Computed values

In1 S1 (R-3m, No. 166), (0001) biaxial strain, ε = -1% by rev-vdW-DF2 (remark: without LO-TO splitting) → highest Γ-point phonon frequency 289 cm^-1 [experimental value: unstrained In1 S1 (Pnnm): highest zone-centre phonon 317.6 cm⁻¹ (single crystal, 300 K, Raman scattering)]
C2 Hf1 Mo3 N2 (P3m1, No. 156) by DFT-PBEsol (remark: without LO-TO splitting) → highest Γ-point phonon frequency 695 cm^-1
C3 Ge2 Pb5 (I-4m2, No. 119) by PET-OMat-S (machine-learned potential) (remark: without LO-TO splitting) → highest Γ-point phonon frequency 455 cm^-1
Hg2 Mg1 Te5 Zn2 (Imm2, No. 44) by DFT-HSE06 (remark: without LO-TO splitting) → highest Γ-point phonon frequency 280 cm^-1